MnFePt6Ni in Fmm2 by DFT-PBEsol -> volume 14 Å³ per atom
Sc8AsP3Se4 in R-3m by DFT (r2SCAN) -> volume 20 Å³ per atom
FeTa2S6 in C2/m by r²SCAN+rVV10 -> volume 19 Å³ per atom
ZrTiTeSe2S in P2/m by r²SCAN+D3(BJ) -> volume 24 Å³ per atom
Sr3Mg3CdLa in I4mm by PET-MAD-S 1.6 (machine-learned potential) -> volume 34 Å³ per atom
CsRb2TaS2Se2 in Fmm2 by DFT (LDA) -> volume 32 Å³ per atom
Sc4CuAg5 in Cmmm by SG4 -> volume 18 Å³ per atom
BaIrIn4 in Pmma by hybrid DFT (HSE06) -> volume 25 Å³ per atom; vs measured: volume 25.03 Å³/atom (273 K, diffraction)